[PET-MAD-S 1.6 (machine-learned potential)] Nb2CuAl (Pmmm, #47), (001) biaxial strain, ε = +2%: lowest optical-branch frequency at the BZ center (negative for an imaginary mode) = 28.36 cm^-1
[DFT-PBE] SrRuO3 (C2/m), -1% biaxial strain in the (100) plane: lattice parameter a = 9.762 Å, b = 5.555 Å, unit-cell parameter c = 7.829 Å, theoretical density = 5.998 g cm⁻³, mean nearest-neighbour (NN) spacing = 2.141 Å, distance from ruthenium to the closest atom in its first coordination shell = 1.946 Å [experiment: unstrained SrRuO3 (orthorhombic, Pnma): density = 6.484 g/cm³]
[DFT (LDA)] Sb4S3Se3, sheet, +2% biaxial strain in its plane (remark: doubtful): electron affinity (EA) = 4.85 eV
[DFT-PBE] Ba2PbSnO6 (Fm-3m, #225), at p = 6 GPa: average volume per atom = 14.7 Å³ per atom
[PW91] MoSeTe, 2D sheet: calculated minimum direct band gap = 1.274 eV
[SevenNet-0 (machine-learned potential)] PbTiO3 (Amm2, #38), with the lattice vectors of PbZrO3 (remark: without LO-TO splitting): highest optical phonon frequency at Γ = 639 cm^-1 [experiment: unstrained PbTiO3 (tetragonal perovskite, P4mm): highest zone-centre phonon = 626.8 cm⁻¹ (ceramic, 300 K, unpolarised Raman)]
[HSE06@PBE] Al6Sb5As (Pm, #6), uniaxial strain ∥ [100]: +3%, transverse dimensions constant: calculated bandgap = 1.21 eV
[GLLB-SC] ordered W0.5Mo0.5S2, 2D sheet, biaxial strain ε∥ = -0.5%: effective mass of electrons = 0.38 m_0
[PET-OMat-S (machine-learned potential)] Nb7Co6 (R-3m), -1.5% biaxial strain in the (0001) plane: E_strain = 6.247 meV/atom, avg. in-plane stress (+ = tension) = -4.812 GPa
[GFN1-xTB (tight binding)] GeSi4C5 (P3m1): calculated minimum direct band gap = 3.070 eV
[DFT-PBE] ordered PbS0.75Se0.125Te0.125 (R-3m, #166) (remark: doubtful): hole effective mass (harmonic mean over directions) = 0.148 m_0
[SevenNet-l3i5 (machine-learned potential)] ordered Mg0.5Zn0.5GeO3 (R3, #146), ε_[11-20] = -0.8%, uniaxial: E_strain = 0.496 meV/atom, uniaxial stress (tension positive) = -1.933 GPa
[DFT-PBEsol] GaBNSb (P3m1): E_f = 0.06 eV per atom
[DFT-PBEsol] ordered PbHf0.5Ti0.5O3 (I4mm, #107): average volume per atom = 13.1 Å³ per atom
[WC] TaVN2 (P-6m2, #187), (10-10) biaxial strain, ε = -1.2% (remark: doubtful): DOS near EF (about ±0.2 eV) = 0.100 states/eV per atom
[DFT-PBEsol] La3Y3TaNbO14 (P1), +1.6% biaxial strain in the (001) plane: average volume per atom = 14.0 Å³ per atom